First-principles data

At the DFT (PBE) level, the (11$\bar{2}$0) surface of SnCdTe$_2$ (tin cadmium telluride) (#166) (slab thickness = 4.5 Å) shows an electron affinity of 4.1 eV.
Experiment gives AlSb (cubic, F-43m) an electron affinity of 3.6 eV. According to DFT (PBEsol), the (11$\bar{2}$0) surface of wurtzite AlSb (slab thickness = 10.9 Å) has an electron affinity of 3.9 eV.
When the (110) surface of GaP (F-43m) is measured, the electron affinity is 3.45 eV (single crystal, (110) face, cleaved surface, approximate preliminary value, photoemission). According to PBE+D3(BJ), the (110) surface of GaP (gallium phosphide) (slab thickness = 9.6 Å) has an electron affinity of 4.3 eV.
Experiment gives SiO2 (phase not stated) an electron affinity of 0.9 eV. According to WC, the (0001) surface of alpha-quartz SiO2 (P3221) (5.5 Å film) has an electron affinity of 4.8 eV.
At the r2SCAN meta-GGA level, the (010) surface of CdSb (cadmium antimonide) (#61) (slab thickness = 4.1 Å) shows an electron affinity of 3.5 eV.
At the RPBE level, the (100) surface of Sr$_2$ZrTiO$_6$ (strontium zirconium titanium oxide) (#87) (slab thickness = 11.2 Å) shows an electron affinity of 3.1 eV.
At the DFT-LDA level, the (010) surface of ordered Hf$_{0.5}$Zr$_{0.5}$O$_2$ (#11) (slab thickness = 5.4 Å) shows an electron affinity of 2.8 eV.
According to WC, the (110) surface of half-Heusler ScPdSb (#216) (slab thickness = 8.9 Å) has an electron affinity of 3.5 eV.
At the DFT (PBEsol) level, the (11$\bar{2}$0) surface of AsP (#160) (slab thickness = 21.8 Å) shows an electron affinity of 4.8 eV.
At the DFT (PBE) level, a freestanding sheet of 2H-WSSe (3L) (remark: doubtful) shows an electron affinity of 3.3 eV.
According to DFT (PBE), the (110) surface of K$_2$MgMnF$_6$ (potassium magnesium manganese fluoride) (#12) (slab thickness = 12.4 Å) has an electron affinity of 1.3 eV.
At the DFT (PBEsol) level, the (010) surface of ferroelectric NaNO$_2$ (slab thickness = 10.8 Å) shows an electron affinity of 4.2 eV.
According to DFT (PBEsol), the (100) surface of GaAl$_2$P$_2$As (#44) (slab thickness = 11.7 Å) has an electron affinity of 4.4 eV.
According to revPBE, the (111) surface of Cs2GeCl6 (Fm-3m) (17.7 Å film) has an electron affinity of 4.2 eV.
According to HSE06@PBE, a freestanding sheet of InTe (indium telluride) (#187) (1 ML) has an electron affinity of 3.6 eV.
According to HSE06@PBE, a freestanding sheet of ordered Sb$_2$Se$_{1.5}$S$_{1.5}$ has an electron affinity of 4.1 eV.
At the DFT (PBE) level, a sheet of BiIr2NbS8 (remark: doubtful) shows an electron affinity of 5.7 eV.
According to DFT (PBEsol), the (110) surface of CaSO4 (F-43m) (6.0 Å film) has an electron affinity of 2.2 eV.
According to RPBE, the (10$\bar{1}$0) surface of MgLiP (magnesium lithium phosphide) (#189) (slab thickness = 5.7 Å) has an electron affinity of 3.4 eV.
At the DFT (PBEsol) level, the (110) surface of ordered Ge$_{0.5}$Si$_{0.5}$O$_2$ (#109) (slab thickness = 4.3 Å) shows an electron affinity of 5.5 eV.
According to DFT (PBE), a freestanding sheet of ordered In$_{0.5}$Al$_{0.5}$Se (remark: doubtful) has an electron affinity of 4.4 eV.
According to DFT (PBEsol), the (001) surface of orthorhombic perovskite SrZrO$_3$ (#62) (slab thickness = 11.5 Å) has an electron affinity of 2.1 eV.
Measurements on the (10-10) surface of GaN (P63mc) find an electron affinity of 4.06 eV ((10-10) face, scanning tunnelling spectroscopy in vacuum). At the PBEsol+D3(BJ) level, the (10$\bar{1}$0) surface of GaN (gallium nitride) (slab thickness = 11.0 Å) shows an electron affinity of 4.1 eV.
According to DFT (PBE), the (010) surface of GeSi$_2$N$_4$ (#11) (slab thickness = 7.4 Å) has an electron affinity of 4.7 eV.